DFT results

* TaWSe4 in No. 164, +0.5% biaxial strain in the (0001) plane: r²SCAN+D3(BJ) density of states within about 0.4 eV of the Fermi level 0.340 states/eV per atom, energy relative to the unstrained cell 0.742 meV/atom, mean in-plane stress, positive in tension 1.144 GPa
* NiFe in No. 8, +1% biaxial strain in the (001) plane: PBE magnetic moment 1.64 μB per atom; vs lab value: unstrained Fe0.5Ni0.5 (alloy, Fm-3m): saturation moment per atom 1.65 μB (magnetisation)
* NiMnSb in No. 119: vdW-DF-cx (remark: not the ground state) magnetic moment 0.00 μB per atom; vs lab value: NiMnSb (C1_b half-Heusler, F-43m): saturation moment per atom 1.33 μB
* HfSiO4 in No. 109: optB88-vdW hole mass (harmonic mean over directions) 1.838 m_e
* HfZrSi2O8 in No. 115: PBEsol lowest optical phonon at the zone centre (negative if imaginary) 67.79 cm⁻¹, mean electronic relative permittivity 4.008, long-wavelength refractive index (mean over directions) 2.002, birefringence (extraordinary less ordinary index) 0.048
* CsAgF3 perovskite in I4/mcm, +0.75% uniaxial strain along [110]: PBE mean transverse strain -0.390 %
* wurtzite InAs: PBEsol lowest optical phonon at the zone centre (negative if imaginary) 36.09 cm⁻¹
* Si5C4Sn in R3m, at 3 GPa: GFN1-xTB (tight binding) theoretical band gap 0.00 eV
* Ti2Fe4SnC in No. 123: PBEsol formation energy 0.14 eV per atom
* BiSbTe3, nanosheet, +2.4% biaxial strain in its plane: PBE0@PBE theoretical band gap 1.53 eV
* Ba2TiNbO6 in P4/mmm: PBE density 6.231 g/cm³, mean distance to the nearest neighbour 2.197 Å, lattice constant a 4.083 Å, lattice constant c 8.177 Å, mean distance from the Ba site to its 12 nearest neighbours 2.889 Å
* TaReS2Te2 in No. 187: PBE+D3(BJ) density of states within about 0.2 eV of the Fermi level 1.037 states/eV per atom
* YNbO4 in No. 115: PBE lowest optical phonon at the zone centre (negative if imaginary) -199.5 cm⁻¹, mean electronic relative permittivity 6.603, long-wavelength refractive index (mean over directions) 2.570, birefringence (extraordinary less ordinary index) -0.416
* In2TeS in No. 38: PET-OMat-S (machine-learned potential) formation energy -0.36 eV per atom
* Co2SiO4 in No. 227, +2% uniaxial strain along [001]: rigid-ion Morse (force field) volume 9.8 Å³ per atom; vs lab value: unstrained Co2SiO4 (Pnma): volume 10.62 Å³/atom (diffraction)
* Ga3B3N4P2 in No. 156: rev-vdW-DF2 density 4.145 g/cm³, mean distance to the nearest neighbour 1.885 Å, lattice constant a 2.830 Å, lattice constant c 20.77 Å, mean distance from the Ga site to its first shell of neighbours 1.900 Å